{"compound": "fcc PdH", "method": "revPBE+D3", "polycrystalline shear modulus G [GPa]": 54.1, "effective isotropic Young modulus Y [GPa]": 149, "isotropic Poisson's ratio": 0.376, "elastic stiffness coefficient c11 [GPa]": 246, "elastic stiffness coefficient c12 [GPa]": 177, "elastic stiffness coefficient c13 [GPa]": 177}
{"compound": "B3 BeTe", "method": "BEEF-vdW", "average volume per atom [Å³ per atom]": 23.0}
{"compound": "hambergite (Be₂(BO₃)(OH))", "method": "r²SCAN+D4", "static ε_r": 4.7}
{"compound": "HfAg", "space_group": "P4/nmm", "method": "r²SCAN0", "a [Å]": 3.430, "unit-cell parameter c [Å]": 6.592}
{"compound": "Ba3Sr2Ti5O15", "space_group": "C2/m", "method": "revPBE", "ΔE_f [eV per atom]": -2.93}
{"compound": "SbSeI", "space_group": "Pnma", "method": "r²SCAN+D3", "highest vibrational frequency at Γ including longitudinal-transverse optical splitting [cm^-1]": 224}
{"compound": "forsterite (Mg₂SiO₄)", "space_group": "Pnma", "method": "optB86b-vdW", "elastic stiffness coefficient c33 [GPa]": 314, "elastic stiffness coefficient c44 [GPa]": 78.3, "elastic stiffness coefficient c66 [GPa]": 66.0}
{"compound": "rhombohedral Bi₂Te₃", "measured": "longitudinal speed of sound = 2.8 km/s (polycrystal, 300 K, resonant ultrasound), transverse speed of sound = 1.55 km/s (polycrystal, 300 K, resonant ultrasound), Debye temperature = 165 K (from elastic constants, ultrasound)", "method": "optB86b-vdW", "longitudinal elastic wave velocity [km/s]": 2.65, "transverse sound velocity [km/s]": 1.55, "Debye temperature (Θ_D) [K]": 150}
{"compound": "double perovskite Cs2NaFeCl6", "space_group": "Fm-3m", "measured": "a = 10.278 Å (30 K, neutron powder diffraction)", "method": "r²SCAN+rVV10", "a [Å]": 10.255}
{"compound": "Li(H₂SeO₃)(HSeO₃)", "space_group": "Pc", "measured": "volume = 10.77 Å³/atom (diffraction)", "method": "rev-vdW-DF2", "average volume per atom [Å³ per atom]": 10.8}
{"compound": "C15 HfV₂", "space_group": "Fd3̄m", "measured": "Debye temperature = 187 K (Laves phase, calorimetric)", "method": "vdW-DF-cx", "longitudinal elastic wave velocity [km/s]": 4.03, "transverse sound velocity [km/s]": 0.603, "Debye temperature (Θ_D) [K]": 81.3}
{"compound": "GdRh₂Si₂", "space_group": "I4/mmm", "method": "DFT (r2SCAN)", "longitudinal elastic wave velocity [km/s]": 5.90, "transverse sound velocity [km/s]": 3.43, "Debye temperature (Θ_D) [K]": 444}
{"compound": "Ba2BiInS5", "space_group": "Cmc21", "measured": "volume = 27.36 Å³/atom (293 K, diffraction)", "method": "DFT-PBEsol", "average volume per atom [Å³ per atom]": 26.5}
{"compound": "PbFeO(BO₃)", "space_group": "Pnma", "method": "B3LYP", "bulk modulus K [GPa]": 60}
{"compound": "TiOCl", "space_group": "Pmmn", "measured": "volume = 17.14 Å³/atom (diffraction)", "method": "DFT (r2SCAN)", "average volume per atom [Å³ per atom]": 17.6}
{"compound": "α-As", "measured": "bulk modulus = 41.2 GPa (single crystal, single-crystal X-ray diffraction in helium at room temperature)", "method": "r²SCAN, Reuss's bound, as under hydrostatic pressure", "remark": "it relaxed far from the starting structure", "bulk modulus K [GPa]": 7}